M'-YTaO4 in P2/c was studied in HSE06, where its theoretical VBM–CBM gap equals 5.76 eV. In the lab, it shows an optical gap of 5.1 eV (at an unstated temperature, from absorption and luminescence, on a powder).

Within r2SCAN+rVV10, monoclinic Pb2H4O2SSe in Pc is found to have a Pb-site bond length averaged over the 2 nearest neighbours of 2.189 angstrom.

rhombohedral ZnAs2Te in R3m (+0.5% equibiaxial strain in (0001)) was studied in rev-vdW-DF2, where its theoretical VBM–CBM gap equals 0.44 eV.

Within r²SCAN, tetragonal AuPdV2 in P4/mmm (cell parameters taken from V2PdCu) is found to have an elastic constant C13 of 237.5 GPa, an elastic constant C33 of 458.9 GPa, an elastic constant C44 of 165.3 GPa and a Hill-averaged Poisson ratio of 0.328.

Within PBEsol, Ti3Nb3C4 in P3m1 is found to have an average volume per atom of 12.6 A^3/atom.

Within r²SCAN, orthorhombic Ga3Ca4Ge in Pmm2 (cell parameters taken from Sr4Ga3Ge) is found to have a density of electronic states g(E) within roughly 0.2 eV on either side of the Fermi level of 0.561 states/eV per atom.

Within MACE-MPA-0 (machine-learned potential), orthorhombic Al2Co in Fddd is found to have a bulk modulus of 125 GPa.

Within HSE06, tetragonal CdSr5 in P4/mmm is found to have a theoretical VBM–CBM gap of 0.00 eV.

rhombohedral COSe in R3m was studied in TASK (remark: doubtful), where its average electron effective mass equals 2.69 mₑ.

Within r²SCAN, tetragonal HfMnCu2S4 in I-42m (+1% equibiaxial strain in (010)) is found to have an average electron effective mass of 1.13 mₑ.

tetragonal Mo8Ni in I4/mmm was studied in HSE06, where its theoretical VBM–CBM gap equals 0.00 eV.

rhombohedral NbAs6O12 in R-3 was studied in SevenNet-l3i5 (machine-learned potential), where its Hill shear modulus equals 4.91 GPa, its VRH Young's modulus equals 10.15 GPa, its elastic constant C11 equals 13.56 GPa, its elastic constant C12 equals 2.68 GPa, its elastic constant C13 equals -0.61 GPa and its elastic constant C33 equals 6.24 GPa.